According to DFT (r2SCAN), Ba2La2InGa3Al4 (I4mm, #107) has a ΔHf of -0.46 eV atom⁻¹. According to PET-MAD-S 1.6 (machine-learned potential), Pt (P6_3/mmc, #194) has an average volume per atom of 15.5 Å3/atom. Measurements on Pt (Fm-3m) find a volume of 15.09 Å³/atom (diffraction). According to HSE12s, Ba4As2ClBr (P2/m, #10) has an average volume per atom of 38.0 Å3/atom. At the TASK level, BaAl2S4 (I422, #97) (remark: doubtful) shows a hole conductivity effective mass (directional harmonic mean) of 1.938 m₀. According to DFT (LDA), SrHg3F8 (Pm-3m) has a Hill-averaged shear modulus GH of 26.32 GPa, an isotropic Young's modulus in the Voigt–Reuss–Hill (VRH) scheme of 73.52 GPa, a maximum zone-centre vibrational frequency of the computational cell of 395.2 cm-1, a Poisson's ratio (Voigt–Reuss–Hill average) of 0.397, a vL (polycrystal) of 4.281 km/s and a transverse sound velocity vt of the polycrystalline aggregate of 1.772 km/s. According to r²SCAN+rVV10, SrLa2ZrO6 (R-3, #148) has a calculated electronic band gap of 4.56 eV. According to PBEsol+DMFT, HfNb3CN3 (Pm-3m, #221) has a maximum dynamically screened moment of a d shell in the paramagnetic state of 0.110 μ_B, a max. instantaneous d moment of 1.617 μ_B and a quasiparticle mass renormalization of 1.095. At the MACE-MPA-0 (machine-learned potential) level, VW2S4 (C2/m, #12) shows a bulk modulus K of 106 GPa. At the PET-OMAD-S (machine-learned potential) level, Ti5Rh (P4/mmm, #123) shows a ΔHf of -0.27 eV atom⁻¹. According to DFT (LDA), Sn5Ge2Si3 (Imm2, #44) (-2.4% (100) biaxial strain) has an average volume per atom of 26.4 Å3/atom. At the DFT (r2SCAN) level, Nb3Ru4Ag (I4/mmm, #139) (remark: doubtful) shows a bulk resistivity at room temperature of 36.7 μΩ cm. According to HISS+SOC, TlK4CuO2S (P4/mmm, #123) has a θD from the mean sound velocity of 207.3 K.